Zn$_4$IrC$_3$ [P$\bar{1}$, triclinic] / r2SCAN / atomic volume 12.7 Å³ per atom
MoCo$_3$N$_4$ [R3m, rhombohedral] / r²SCAN+DMFT at 600 K with a fixed double counting / share of the density of states projected onto magnetic ions at the poorer gap edge in dynamical mean-field theory (0 if there is no gap or a wide band sets it) 0.00 %
CuBS2 [I-42d] / HSE06 / theoretical E$_g$ (direct) 2.76 eV; vs measured: optical gap 3.61 eV (at an unstated temperature, by diffuse reflectance, on a powder)
Mn7Cu2Ga3 [Immm] / r2SCAN / formation energy -0.13 eV atom⁻¹
Si$_4$Se$_9$ [P2$_1$, monoclinic] / r²SCAN+rVV10 / formation energy -0.42 eV atom⁻¹
BaAgZnO3 [P21/c] / r2SCAN / mass density 6.12 g/cm^3 / decomposition energy (negative if stable) 115 meV/atom / cohesive energy E$_c$ 3.99 eV atom⁻¹
PdFeW$_2$ [P$\bar{1}$, triclinic] / r2SCAN / mass density 14.84 g/cm^3 / decomposition energy (negative if stable) 34 meV/atom / cohesive energy E$_c$ 6.20 eV atom⁻¹ / electronic density of states at the Fermi level N(E$_F$) 0.49 per eV per atom
Gd$_2$Ca$_2$O$_5$ [P$\bar{3}$, trigonal] / r2SCAN / atomic volume 15.0 Å³ per atom
MoAg$_2$K$_8$S$_8$(100) surface [P2/c, monoclinic] / r2SCAN / ionization potential 3.60 eV
WRh$_3$O$_8$ [P2, monoclinic] / PBEsol / mass density 8.26 g/cm^3 / decomposition energy (negative if stable) 41 meV/atom / electronic density of states at the Fermi level N(E$_F$) 0.45 per eV per atom
BiTlKF$_6$(01$\bar{1}$1) surface [P3, trigonal] / r2SCAN / γ$_{surf}$ 0.31 J/m²
CrScFeYN$_4$ [P2$_1$/m, monoclinic] / r2SCAN / formation energy -1.26 eV atom⁻¹